Simulation summary

| compound | space group | system | functional | result | experiment |
|---|---|---|---|---|---|
| In2NbO5 | Pc | - | r²SCAN | calculated smallest direct gap 2.38 eV | - |
| BiV3O6 | C2/m | - | r2SCAN+U+rVV10 | calculated smallest direct gap 1.18 eV | - |
| BaMo2O7 | P-1 | NSP calculation | r²SCAN | calculated smallest direct gap 2.41 eV | - |
| KFeSe2 | C2/c | - | HSE06 | calculated smallest direct gap 1.85 eV | - |
| Cs3BaI5 | Cm | - | r²SCAN | calculated smallest direct gap 4.20 eV | - |
| MnNH | P4/nmm | - | HSE06 | calculated smallest direct gap 2.25 eV | - |
| KLaNiN2 | Pnma | - | r²SCAN | calculated smallest direct gap 1.03 eV | - |
| Be(NO3)2 | I-42d | - | HSE06 | calculated smallest direct gap 5.87 eV | - |
| Mg4(BH4)(BO3)2F | C2 | - | HSE06 | calculated smallest direct gap 6.90 eV | - |
| CaPtGa2O5 | P1 | - | r²SCAN | calculated smallest direct gap 1.84 eV | - |
| CuAu5Se3 | P-3m1 | - | r2SCAN+rVV10 | calculated smallest direct gap 1.34 eV | - |
| YNiCoO4 | P2_1/m | - | r2SCAN+U | calculated smallest direct gap 1.51 eV | - |
| La2TiO5 | P2_1/c | - | r²SCAN | calculated smallest direct gap 3.13 eV | - |
| PtS | R-3c | - | HSE06 | calculated smallest direct gap 2.01 eV; calculated density 8.33 g cm⁻³; energy above the lowest-energy combination of other phases 72 meV per atom | PtS (P42/mmc): optical gap 1.4 eV (at an unstated temperature, by diffuse reflectance), density 10.04 g/cm³ (300 K) |
| LiMgNiMoO4 | I-4m2 | - | r2SCAN+U | calculated smallest direct gap 2.13 eV | - |
| P4S10 | Cc | - | r2SCAN+D4 | calculated smallest direct gap 2.97 eV | - |